crystal & symmetry & case & theory & result & observed \\
\hline
Cl$_3$Cs$_2$I$_3$Th & #160 & - & HSE06 & theoretical minimum direct energy gap 4.46 eV & - \\
Li$_2$Cu$_2$HfS$_4$ & R-3m, no. 166 & - & r2SCAN & volume per atom 16.9 Å³/atom & - \\
ScFe$_2$Si$_2$ & I4/mmm, no. 139 & compare: elements & RPBE & V$_0$ (RPBE) 14.29 Å³/atom; energy of formation E$_f$ at the RPBE level -0.572 eV atom⁻¹; RPBE max. site moment 0.89 Bohr magnetons & ScFe2Si2 (Pbcm): volume 13.44 Å³/atom (diffraction) \\
ErNiGe & Pnma, no. 62 & - & PBE & ρ 9.46 g/cm³; energy above the lowest-energy combination of other phases -47 meV/atom; density of states at the Fermi level 0.56 per eV per atom & - \\
SnSe & I4mm & - & r2SCAN+rVV10 & net magnetization 0.00 μB per atom & - \\
K$_2$NaN & Fm-3m, no. 225 & - & r2SCAN & ρ 2.24 g/cm³; energy above the lowest-energy combination of other phases 758 meV/atom & - \\
CoNiBe4 & P4/mmm & - & r2SCAN & volume per atom 8.4 Å³/atom & - \\
Li$_2$Ni$_3$Al$_2$O$_8$ & P1, no. 1 & - & r2SCAN+U & theoretical bandgap energy 0.97 eV & - \\
anhydrous cadmium sulfate & R-3 & - & HSE06 & theoretical bandgap energy 4.47 eV & - \\
RbGe$_3$AsS$_5$ & C2, no. 5 & - & r2SCAN+rVV10 & volume per atom 25.0 Å³/atom & - \\
Cs$_2$CrBr$_4$ & P4/mmm, no. 123 & - & r2SCAN+U+rVV10 & formation enthalpy -1.57 eV atom⁻¹ & - \\
MnCoRhGa & F-43m, no. 216 & - & r2SCAN & magnetic polarization (J = μ_0M) from r2SCAN 0.00 T & - \\
Lu3GaO6 & P21/c & - & PBE & ρ 9.33 g/cm³; energy above the lowest-energy combination of other phases 102 meV/atom; cohesion energy 6.39 eV atom⁻¹ & - \\
Ta$_3$V$_2$Os$_3$ & Pmm2, no. 25 & - & r2SCAN & volume per atom 15.4 Å³/atom & - \\
K$_2$TaTlPo$_4$ & I-42m, no. 121 & - & r2SCAN+rVV10 & net magnetization 0.00 μB per atom & - \\
MoCl$_3$ & C2/m, no. 12 & - & HSE06 & theoretical minimum direct energy gap 3.71 eV; ρ 3.00 g/cm³ & MoCl3 (α, C2/m): density 3.74 g/cm³ \\